First-principles data

Calculations on Ba2ZnN2 (space group I4/mmm) with TPSS yield a volume per atom of 22.5 Å3/atom. In experiments on it, the volume is 22.51 Å³/atom (diffraction).
Calculations on ScAlN2 (space group P3m1) with LDA (remark: without LO-TO splitting) yield a highest optical phonon frequency at Γ of 667 cm-1.
Calculations on LaRuGa (space group P4/nmm) (on the lattice of LaRuSi) with PBEsol yield a mean distance to the closest neighbouring atom of 2.666 Å and a Ga-site bond length averaged over the 4 nearest neighbours of 2.504 Å.
With PBEsol, we obtain for chalcopyrite silver indium disulfide (space group I-42d) a K0 of 63 GPa. As measured, AgInS2 (I-42d) has a bulk modulus of 54.1 GPa (chalcopyrite).